Within DFT-r2SCAN, La₂CN₃Cl (Cmmm, orthorhombic) is found to have a modulus of rigidity (G) of 26 GPa and an E-modulus of 71 GPa.

BaAg4TeSe2 (P4/mmm) was studied in r2SCAN+rVV10, where its bulk modulus B equals 57 GPa.

T′-PdLa₂O₄ was studied in DFT-r2SCAN, where its formation enthalpy equals -2.8 eV/atom.

Measurements on K2Pb2O3 (I213) find a volume of 21.31 Å³/atom (diffraction). Within DFT-HSE06, K2Pb2O3 (I213) is found to have an average volume per atom of 22 Å³ per atom.

BiNa₂KF₆ (Pmn2₁, orthorhombic) was studied in DFT-r2SCAN, where its crystallographic density Dx equals 4.94 g/cm3, its decomposition energy ΔEd (compound minus competing phases) equals 42 meV atom⁻¹ and its E_coh equals 3.87 eV/atom.

Within DFT-r2SCAN, VNaCl₃ (Cmcm, orthorhombic) is found to have an average volume per atom of 25 Å³ per atom.

Ag₅Tl₃Se₄ (Pm, monoclinic) was studied in DFT-PBE, where its formation enthalpy equals -0.2 eV/atom.

Mn3CrO6 (Ia-3) was studied in PBE0, where its theoretical band gap equals 3.6 eV.

Within r2SCAN+D4, C4O4N2SBr2 (C2/c) is found to have a formation enthalpy of 0.1 eV/atom.

sodium cuprate(III) (NaCuO₂) (Cmcm, orthorhombic) was studied in r2SCAN+rVV10, where its crystallographic density Dx equals 3.92 g/cm3 and its E_coh equals 3.91 eV/atom.

RhSrBaH₅ (P4/nmm, tetragonal) was studied in DFT-r2SCAN, where its crystallographic density Dx equals 4.59 g/cm3, its decomposition energy ΔEd (compound minus competing phases) equals 4 meV atom⁻¹ and its E_coh equals 3.27 eV/atom.

Within r2SCAN+U+rVV10, Tl3FeCl5 (Cmcm) is found to have a formation enthalpy of -1.1 eV/atom.